Computed values

zinc-blende magnesium selenide by MS1 -> computed band gap 3.5 eV [measured: band gap 4.0 eV (zincblende)]
BaCaPt2Ga2 (P-3m1), neutral Ca vacancy, 24-atom cell by GGA-PBEsol -> density of states within about 0.4 eV of the Fermi level 0.577 states/eV per atom
CoPdNi2 (R3m) by PET-OMat-S (machine-learned potential) -> volume 12 Å³ per atom
Zr₆AlGaSe₂ (Amm2, orthorhombic) by HSE12s -> volume 21 Å³ per atom
KIBr₂ (R-3m, rhombohedral), Se replacing Br, substitution level 1/14 by GGA-PBEsol -> computed widest gap near the Fermi level 1.370 eV
Ti₃Se₅ (P-1, triclinic), neutral Se vacancy (site 4 of 5), 32-atom simulation cell by HSE -> density of states within about 0.4 eV of the Fermi level 0.454 states/eV per atom
BaSrSi₄ (P2/m, monoclinic) by GGA-PBEsol -> density of states within about 0.4 eV of the Fermi level 0.286 states/eV per atom, shear modulus (Hill average) 38.74 GPa, Young's modulus (Hill average) 94.94 GPa, energy of mixing from BaSi2 and SrSi2 in the P-3m1 structure 3.438 meV/atom, Poisson's ratio (Hill average) 0.225, longitudinal speed of sound in a polycrystal 5.268 km/s
Li4Sr4AsP3 (Pm) by evGW@r2SCAN -> computed band gap 2.2 eV
Ta4Ru (I4/m), (100) surface, 7.2 Å film by r²SCAN -> computed band gap 0.0 eV
zinc-blende aluminum phosphide (F-43m, cubic), Sb replacing P, substitution level 1/27 by GGA-PBEsol -> computed widest gap near the Fermi level 1.266 eV, computed gap between filled and empty levels 1.266 eV [measured: undoped AlP (zincblende, F-43m): band gap 2.43 eV (300 K, indirect)]
CaCu₂O₃ (Pmmn, orthorhombic), Sb replacing Cu, substitution level 1/16 by DFT-LDA -> density of states within about 0.4 eV of the Fermi level 0.320 states/eV per atom
Sc₂InS₄ (I4₁/amd, tetragonal), Se replacing S, substitution level 1/16 by BEEF-vdW -> density of states within about 0.4 eV of the Fermi level 0.401 states/eV per atom
KLaGeS4 (P21), neutral La vacancy, 28-atom cell by HSE -> computed widest gap near the Fermi level 2.936 eV, computed gap between filled and empty levels 0.000 eV, net spin moment of the cell 1 μB, largest spin moment on one atom 0.134 μB [measured: undoped KLaGeS4 (P21): band gap 3.34 eV]
GaSe, sheet by GGA-PBEsol -> electron affinity 3.8 eV
iron trigallide (P4₂/mnm, tetragonal), Rh replacing Fe, substitution level 1/8 by r²SCAN (remark: doubtful) -> net spin moment of the cell 1 μB, largest spin moment on one atom 0.956 μB
Sr₂CuSi (R3m, rhombohedral), neutral H in an interstitial position, 28-atom simulation cell by r²SCAN -> largest shift of a host atom 0.100 Å
triclinic La₂W₂O₉, S replacing O (site 7 of 9), substitution level 1/18 by N12-SX -> computed widest gap near the Fermi level 4.298 eV, computed gap between filled and empty levels 4.298 eV
Ta2RuCo5 (Cmmm), Nb substituting for Ta, 1 in 8 by GGA-PBEsol -> substitution energy 0.3 eV
Ba2SrAl2As4 (C2/m), (010) surface, 6.2 Å film by GGA-PBEsol -> electron affinity 2.9 eV
(101) Sr₄Ag surface (I4/m, tetragonal), thickness t = 11.2 Å by GGA-PBEsol -> work function 2.5 eV
LaCu₄AsP₂ (P4/nmm, tetragonal), neutral antisite P on the Cu sublattice, 32-atom simulation cell by GGA-PBEsol -> density of states within about 0.4 eV of the Fermi level 0.224 states/eV per atom
(110) Fr₂RbLuF₆ surface (Fm-3m, cubic), thickness t = 6.8 Å by HSE -> surface energy 0.2 J/m²
(010) Ba₃In₂Bi₄ surface (C2/m, monoclinic), thickness t = 4.9 Å by GGA-PBEsol -> surface energy 0.5 J/m²
(110) In₂AsSb surface (Pmc2₁, orthorhombic), thickness t = 15.4 Å by PET-OMAD-S+D3(BJ) (machine-learned potential) -> surface energy 0.6 J/m²